{"formula": "rock-salt indium(III) arsenide", "sg": "Fm-3m", "xc": "WC", "bulk modulus B0 [GPa]": 73, "lab value": "bulk modulus 40.6 GPa (6-coordinate, high-pressure phase)"}
{"formula": "YScAlN3", "sg": "Cmmm", "xc": "PET-OMat-S (machine-learned potential)", "lowest optical phonon frequency at Γ (imaginary shown as negative) [cm^-1]": -237.6}
{"formula": "HfSi5N8", "sg": "I-4", "xc": "PBE", "electron effective mass m* [m_0]": 0.46}
{"formula": "ScTaP2", "sg": "P-3m1", "xc": "PBE", "remark": "doubtful: it includes the strain energy of another functional's geometry", "formation enthalpy [eV per atom]": -1.09}
{"formula": "Th2Fe17", "sg": "R-3m", "xc": "PBEsol", "computed bandgap [eV]": 0.00}
{"formula": "Ru4GeSi3", "sg": "R3", "case": "-3% biaxial strain in the (0001) plane", "xc": "r2SCAN", "out-of-plane strain ε⊥ for the (0001) orientation [%]": 2.088}
{"formula": "Al3As2Sb", "sg": "P3m1", "xc": "PBE", "remark": "doubtful", "orientationally averaged electronic relative permittivity εr,∞": 10.84, "directionally averaged long-wavelength refractive index": 3.292}
{"formula": "ThCr2B6", "sg": "Immm", "case": "-3% uniaxial strain along [001]", "xc": "r2SCAN", "longest Th–X distance (X = first-shell neighbor) [Å]": 3.537, "mean strain normal to the load axis [%]": 0.644}
{"formula": "BaSrHf2O6", "sg": "Imm2", "case": "at 20 GPa", "xc": "PBEsol", "cell volume per atom [Å3/atom]": 12.6}
{"formula": "MgGaAlO4", "sg": "Imma", "case": "-1.6% uniaxial strain along [100]", "xc": "PBEsol", "cell volume per atom [Å3/atom]": 9.9}
{"formula": "Al5C3N", "sg": "P63/mmc", "case": "-2% uniaxial strain along [0001]", "xc": "PBE+D3", "electron effective mass m* [m_0]": 0.34}
{"formula": "Mo2S3Se", "sg": "P-6m2", "xc": "PBE+D3(BJ)", "computed bandgap [eV]": 0.33, "lab value": "Mo2S3Se (alloy, P63/mmc): optical gap 1.79 eV (1 layer, photoluminescence)"}
{"formula": "Cu2SSe", "sg": "P4mm", "xc": "r2SCAN", "density of states within about 0.2 eV of the Fermi energy [states/eV per atom]": 0.729, "⟨vF⟩ [10⁵ m/s]": 4.068}
{"formula": "CdZnSeTe", "sg": "R3m", "case": "+1.5% uniaxial strain along [1-100]", "xc": "HSE06@PBE", "computed bandgap [eV]": 1.47}
{"formula": "SrCaCu2Se4", "sg": "P4/mmm", "xc": "PBE", "density of states within about 0.2 eV of the Fermi energy [states/eV per atom]": 0.314}
{"formula": "CrBr3", "case": "sheet, +0.5% biaxial strain in its plane", "xc": "WC", "maximum spin magnetic moment on a single atom [μB]": 3.245}
{"formula": "CSi2", "sg": "P3m1", "xc": "r2SCAN", "density of states within about 0.2 eV of the Fermi energy [states/eV per atom]": 0.160, "VRH shear modulus G [GPa]": 93.18, "polycrystalline Young's modulus (Hill) [GPa]": 230.9, "c11 [GPa]": 257.7, "c12 [GPa]": 32.94, "c13 [GPa]": 102.7}
{"formula": "Hf3SnO8", "sg": "P4/mmm", "xc": "r2SCAN", "formation enthalpy [eV per atom]": -3.18}
{"formula": "MnFeCo3Ni3", "sg": "P4mm", "xc": "MACE-MPA-0 (machine-learned potential)", "lowest optical phonon frequency at Γ (imaginary shown as negative) [cm^-1]": 136.8}
{"formula": "Fe2HfSi2", "sg": "Pbcm", "case": "-4.5% biaxial strain in the (100) plane, other dimensions held", "xc": "PBE", "remark": "doubtful", "energy relative to the unstrained structure [meV atom⁻¹]": 90.87}
{"formula": "ZrTiSn2S8", "case": "sheet, +3% biaxial strain in its plane", "xc": "r2SCAN", "electron affinity χ [eV]": 5.88}
{"formula": "VReS4", "case": "two-dimensional crystal, +4.5% uniaxial strain along a shortest lattice vector", "xc": "r2SCAN", "electron affinity χ [eV]": 4.93}
{"formula": "TiMoSe2Te2", "sg": "P-6m2", "case": "on the lattice of WMoSe2Te2", "xc": "rev-vdW-DF2", "density of states within about 0.2 eV of the Fermi energy [states/eV per atom]": 0.516}
{"formula": "MgMnOS", "sg": "Cm", "xc": "r2SCAN", "maximum spin magnetic moment on a single atom [μB]": 4.309}